Simulation summary

Sc₂NiGe (No. 11)
functional: r²SCAN
K_0: 101 GPa

FeGa₂VO₆ (No. 15)
functional: r²SCAN+U
K_0: 171 GPa

Ca₃AgAu₂In₃ (No. 189)
functional: r²SCAN
K_0: 59 GPa

TiNbSbO₆ (No. 2)
functional: r²SCAN
K_0: 114 GPa

1T-ZrS₂
functional: r²SCAN+rVV10
K_0: 38 GPa
experiment: bulk modulus 32.7 GPa (powder, synchrotron XRD without pressure medium)

ordered Sr₂.₅Ca₀.₅Ag (No. 71)
functional: r²SCAN
K_0: 18 GPa

Ba₂TiO₃(TeO₃) (No. 146)
functional: r²SCAN
K_0: 67 GPa

AgAuGa₄ (No. 123)
functional: r²SCAN
K_0: 76 GPa

CaCu5-type YCu₅ (No. 191)
functional: r²SCAN
K_0: 124 GPa

V2MnSi (Ama2)
functional: r²SCAN
K_0: 150 GPa

cubic CoGe
functional: r²SCAN
K_0: 154 GPa

C11H14N2O2 (C2/c)
functional: r²SCAN+rVV10
K_0: 16 GPa

CuScTe₂ (No. 12)
functional: r²SCAN+rVV10
K_0: 50 GPa

ordered ScSe₀.₇₅S₀.₂₅ (No. 65)
functional: r²SCAN
K_0: 91 GPa

ordered V₃In₀.₅Al₀.₅ (No. 200)
functional: r²SCAN
K_0: 117 GPa

CaAgZnGe₂ (No. 119)
functional: r²SCAN
K_0: 71 GPa